Task: estimate the DFT (PBE) result for AlRu in Pm-3m (on the lattice of ZrRu).
Answer: average DOS within approximately ±0.2 eV of the Fermi level 1.157 states/eV per atom and average Fermi velocity 4.051 10⁵ m/s

Task: estimate the DFT (PBE) result for NbPtSi in F-43m.
Answer: formation enthalpy -0.4 eV/atom

Task: estimate the r2SCAN0 result for Hf2TiS3Se3 in P3m1 (-2.4% biaxial strain in the (0001) plane) (remark: doubtful: the step to a band edge, which was taken from another method's bands, may not hold here).
Answer: computed direct band gap 1.624 eV

Q: What does PBE+D3(BJ) give for WMoS3Se in P3m1?
A: The static dielectric constant κ is 13.

Q: What does SevenNet-l3i5 (machine-learned potential) give for W3Ni2Al4 in C222?
A: The volume per atom is 14 A^3/atom.

Q: What does DFT (PBE) give for HfTiSi2 in Cmmm (remark: doubtful)?
A: The average Fermi velocity is 3.786 10⁵ m/s.

Task: estimate the PBE0@PBE result for a two-dimensional structure of ZnSn5O6.
Answer: computed direct band gap 4.216 eV

Q: What does DFT (r2SCAN) give for cesium hexabromoplatinate(IV) in Fm-3m (on the lattice of Cs2PtCl6)?
A: The lowest Γ-point phonon frequency excluding acoustic modes (imaginary reported as negative) is 55.20 cm⁻¹, the average electronic part of the relative permittivity is 4.219, the orientationally averaged refractive index in the long-wavelength limit is 2.054 and the n_e − n_o is 0.000.
In the lab, unstrained Cs2PtBr6 (Fm-3m) shows a refractive index of 1.972 (powder, at 589 nm, grain immersion in white light).

Task: estimate the PBE+D3(BJ) result for Mg2Br3I in P3m1 (+1.5% uniaxial strain along [11-20]) (remark: without LO-TO splitting).
Answer: ω_max(Γ) 319 cm⁻¹

Q: What does DFT (PBE) give for B2 YZn in Pm-3m (+1% biaxial strain in the (111) plane)?
A: The average DOS within approximately ±0.2 eV of the Fermi level is 1.139 states/eV per atom, the average Fermi velocity is 3.028 10⁵ m/s, the E_strain is 1.787 meV atom⁻¹ and the average in-plane normal stress (+ tensile, − compressive) is 1.268 GPa.

Task: estimate the DFT (PBE) result for a sheet of Ga3Se2S.
Answer: electron band mass 0.18 mₑ

Task: estimate the PET-MAD-S 1.6 (machine-learned potential) result for TiNbRu2 in P4/mmm (remark: without LO-TO splitting).
Answer: ω_max(Γ) 276 cm⁻¹

Q: What does AM05 give for hexagonal close-packed elemental cadmium (remark: without LO-TO splitting)?
A: The ω_max(Γ) is 127 cm⁻¹.

Task: estimate the DFT (PBEsol) result for Cd7HgS8 in Cm (+2% biaxial strain in the (010) plane, other dimensions held).
Answer: average in-plane normal stress (+ tensile, − compressive) 2.505 GPa

Task: estimate the GFN1-xTB (tight binding) result for NbWMo2S8 in Cm (at 4.5 GPa).
Answer: average DOS within approximately ±0.4 eV of the Fermi level 0.312 states/eV per atom

Q: What does PBE0 give for In3AlB2N6 in P31m?
A: The computed direct band gap is 2.788 eV.

Task: estimate the DFT (r2SCAN) result for CoNiSnSi in P4mm.
Answer: computed E_gap 0.0 eV

Q: What does MACE-MPA-0 (machine-learned potential) give for ZrCrCu6 in Pmm2?
A: The Hill shear modulus is 41.18 GPa and the VRH-averaged elastic modulus E is 111.8 GPa.

Q: What does DFT (r2SCAN) give for TaMoIr2 in P4/mmm?
A: The computed E_gap is 0.0 eV.

Q: What does PBE+D3(BJ) give for ReSSe in P-3m1 (+1% biaxial strain in the (0001) plane)?
A: The average DOS within approximately ±0.2 eV of the Fermi level is 0.601 states/eV per atom, the E_strain is 0.906 meV atom⁻¹ and the average in-plane normal stress (+ tensile, − compressive) is 0.768 GPa.

Q: What does DFT (PBE) give for In2AlP3 in I-4m2 (on the lattice of In2AlAs3)?
A: The electron band mass is 0.04 mₑ.

Task: estimate the DFT (r2SCAN) result for NiAs-type chromium(II) telluride (remark: not the ground state).
Answer: average DOS within approximately ±0.2 eV of the Fermi level 1.117 states/eV per atom, average Fermi velocity 3.105 10⁵ m/s and maximum atom-resolved spin moment 3.721 Bohr magnetons
Measurements on it find an ordered moment of 2.45 μB (NiAs type, for Cr).

Q: What does vdW-DF-C09 give for Fe4Ni in I4/mmm?
A: The average DOS within approximately ±0.2 eV of the Fermi level is 1.219 states/eV per atom, the degree of spin polarisation around E_F is -44.76 % and the maximum atom-resolved spin moment is 2.611 Bohr magnetons.

Q: What does DFT (PBEsol) give for rocksalt vanadium(IV) carbide in Fm-3m (+2% biaxial strain in the (001) plane, other dimensions held)?
A: The lowest Γ-point phonon frequency excluding acoustic modes (imaginary reported as negative) is 508.2 cm⁻¹.

Q: What does DFT-LDA give for TaNbC2 in R-3m (at 5 GPa)?
A: The average DOS within approximately ±0.2 eV of the Fermi level is 0.326 states/eV per atom, the average Fermi velocity is 7.738 10⁵ m/s and the relative enthalpy ΔH vs. the P-6m2 polymorph is -280.4 meV atom⁻¹.

Task: estimate the DFT (PBEsol) result for MgLi2 in Fd-3m (-1% biaxial strain in the (001) plane).
Answer: mass density 1.083 g/cm3, mean nearest-neighbour distance 2.888 angstrom, shortest Mg–neighbor distance in the first coordination shell 3.206 angstrom, distance from magnesium to the furthest atom in its first coordination sphere 3.363 angstrom and ε_⊥ (normal to the (001) plane) 0.762 %

Task: estimate the DFT (PBE) result for bütschliite K2CaC2O6 (-0.5% biaxial strain in the (0001) plane).
Answer: lowest Γ-point phonon frequency excluding acoustic modes (imaginary reported as negative) 55.11 cm⁻¹, average electronic part of the relative permittivity 2.521, orientationally averaged refractive index in the long-wavelength limit 1.588 and n_e − n_o -0.175
Experiment gives unstrained K2CaC2O6 (R-3m) a refractive index of 1.605 (at 589 nm, in the basal plane).

Task: estimate the DFT (PBEsol) result for ZrTiN2 in R-3m (+1% biaxial strain in the (0001) plane).
Answer: average DOS within approximately ±0.2 eV of the Fermi level 0.376 states/eV per atom

Q: What does DFT (PBE) give for GaAlAsBi in R3m (+0.5% biaxial strain in the (11-20) plane)?
A: The volume per atom is 29 A^3/atom.

Task: estimate the DFT (PBE) result for TlO4Cl in F-43m (+2.25% biaxial strain in the (110) plane, other dimensions held).
Answer: lowest Γ-point phonon frequency excluding acoustic modes (imaginary reported as negative) -68.42 cm⁻¹, average electronic part of the relative permittivity 2.435 and orientationally averaged refractive index in the long-wavelength limit 1.560
In experiments on unstrained TlO4Cl (orthorhombic, Pnma), the refractive index is 1.6542 (at 589 nm, greatest principal value).

Q: What does DFT (PBE) give for CaMnFeP2 in I-4m2 (+1% biaxial strain in the (001) plane)?
A: The volume per atom is 15 A^3/atom.

Task: estimate the hybrid DFT (HSE06) result for MgGe2TeO6 in Fm-3m.
Answer: computed E_gap 3.3 eV